{"formula": "AgZnInS3", "sg": "Cm", "xc": "hybrid DFT (HSE06)", "formation energy [eV atom⁻¹]": -0.68}
{"formula": "SrCaCd4O6", "sg": "C2", "xc": "DFT (r2SCAN)", "formation energy [eV atom⁻¹]": -1.87}
{"formula": "La2Mn2O3Te2", "sg": "I4/mmm", "case": "-2.4% biaxial strain in the (100) plane, other dimensions held", "xc": "TPSS", "highest spin moment of any atom [Bohr magnetons]": 4.093}
{"formula": "CdZn3Se3Te", "sg": "P3m1", "case": "+1.5% uniaxial strain along [11-20]", "xc": "optPBE-vdW", "average volume per atom [Å^3/atom]": 27.0}
{"formula": "MgB2GeO6", "sg": "R-3", "xc": "DFT (PBEsol)", "directionally averaged long-wavelength refractive index": 1.837, "birefringence (ne − no)": -0.146}
{"formula": "MgCd4Se2Te3", "sg": "R3m", "xc": "DFT (r2SCAN)", "remark": "without LO-TO splitting", "maximum zone-center phonon frequency (no LO-TO splitting) [cm-1]": 273}
{"formula": "BaY", "sg": "P63/mmc", "xc": "DFT (PBEsol)", "DOS near EF (about ±0.2 eV) [states/eV per atom]": 1.518, "free-carrier plasma energy averaged over all directions [eV]": 2.956, "free-carrier plasma energy in the ab plane [eV]": 3.152, "ωp ∥ c [eV]": 2.520, "(ρλ)_avg over directions [10⁻¹⁶ Ω m²]": 17.43, "ab-plane ρ × λ [10⁻¹⁶ Ω m²]": 15.81}
{"formula": "ordered InAs0.5Sb0.5", "sg": "P-4m2", "experimental value": "InAs0.5Sb0.5 (alloy, zinc blende, F-43m): band gap = 0.11 eV (film, 5 K, magneto-infrared transmission)", "xc": "PBE0", "remark": "doubtful: the run may have ended in a false, metastable or unconverged electronic or spin state", "calculated E_gap [eV]": 0.00}
{"formula": "WMo2STe5", "sg": "Cm", "xc": "r2SCAN+rVV10", "calculated E_gap [eV]": 0.89}
{"formula": "TiPd2", "sg": "I4/mmm", "case": "uniaxial [001] strain of -2%", "xc": "MEAM (force field)", "lowest ω_opt(Γ) (< 0 if imaginary) [cm-1]": 166.4}
{"formula": "Al4ZrTiO10", "sg": "Amm2", "xc": "hybrid DFT (HSE06)", "calculated minimum vertical band gap [eV]": 5.162}
{"formula": "K3Rh3TeSe5", "sg": "Cm", "xc": "hybrid DFT (HSE06)", "calculated E_gap [eV]": 1.66}